{"formula": "TiPt₃S₃Se₅", "sg": "Pm, #6", "xc": "r²SCAN+rVV10", "calculated VBM–CBM gap [eV]": 0.24}
{"formula": "Mn₃Pt", "sg": "Pm-3m, #221", "xc": "DFT (r2SCAN)", "electronic DOS in a window of about ±0.2 eV centered on the Fermi energy [states/eV per atom]": 0.826, "avg. Fermi velocity v_F [10⁵ m/s]": 3.740, "degree of spin polarisation around E_F [%]": -11.32, "largest single-site spin moment (m_max) [μ_B]": 3.428, "measured": "ordered moment 3 μB (for Mn, give or take 0.3, at 77 K, by neutron diffraction, on a powder)"}
{"formula": "CoAuIn", "sg": "Imma, #74", "xc": "rVV10", "calculated VBM–CBM gap [eV]": 0.00}
{"formula": "Cs2SrPb2Se4", "sg": "C2/m", "xc": "hybrid DFT (HSE06)", "calculated VBM–CBM gap [eV]": 1.71}
{"formula": "NaBe4As3", "sg": "R-3m", "xc": "DFT (PBEsol)", "mean atomic volume [A^3/atom]": 15.8}
{"formula": "PtAu2In", "sg": "I-4m2", "xc": "DFT (PBEsol)", "C13 [GPa]": 149.6, "C33 [GPa]": 204.2, "C44 [GPa]": 26.20, "Drude plasma energy ħω_p averaged over directions [eV]": 6.679, "ħω_p,ab [eV]": 5.817, "Drude plasma energy ħω_p along the c axis [eV]": 8.132}
{"formula": "TaVCu₆Zn₄", "sg": "I4/mmm, #139", "case": "under 20 GPa", "xc": "DFT (r2SCAN)", "relative volume change [%]": -9.937}
{"formula": "LiGaS₂", "sg": "I-42d, #122", "xc": "DFT (PBEsol)", "remark": "without LO-TO splitting", "top zone-centre optical mode [cm^-1]": 381}